First-principles data

1T-vanadium(IV) selenide | rVV10, Reuss's bound, as under hydrostatic pressure | bulk modulus K: 36 GPa [expt.: bulk modulus 46.5 GPa (1T trigonal, 300 K, high-pressure powder x-ray diffraction)]
alpha-NiS in P63/mmc | DFT (r2SCAN) | bulk modulus K: 112 GPa [expt.: bulk modulus 156 GPa (NiAs type, isothermal, powder XRD)]
AlB2-type scandium diboride | MS2 | bulk modulus K: 200 GPa [expt.: bulk modulus 196 GPa (powder, high-pressure X-ray diffraction)]
Cr2GaC (chromium gallium carbide) in P63/mmc | hybrid DFT (HSE06) | bulk modulus K: 128 GPa [expt.: bulk modulus 188 GPa (powder, synchrotron XRD in a diamond anvil cell to 50 GPa)]
cubic caesium lead chloride, at the r2SCAN+rVV10 geometry | AFQMC, under hydrostatic pressure (remark: in a supercell of 5 atoms, carried to the infinite crystal by the RPA) | bulk modulus K: 25 GPa [expt.: bulk modulus 20.5 GPa (cubic perovskite, 323 K, adiabatic, from single-crystal constants, pulse ultrasonic elastic constants)]
BaMgF4 (barium magnesium tetrafluoride) in Cmc21 | rev-vdW-DF2 | bulk modulus K: 59 GPa [expt.: bulk modulus 60.65 GPa (orthorhombic, 293 K, adiabatic, Hill average of single-crystal constants, ultrasonic pulse)]
ZrB12 (zirconium dodecaboride) in Fm-3m | PBE0 | bulk modulus K: 247 GPa [expt.: bulk modulus 234 GPa (from elastic constants measured at low temperature)]
α-WB in I41/amd | optB88-vdW | bulk modulus K: 339 GPa [expt.: bulk modulus 381 GPa (powder, radial X-ray diffraction in a diamond anvil cell to 36 GPa)]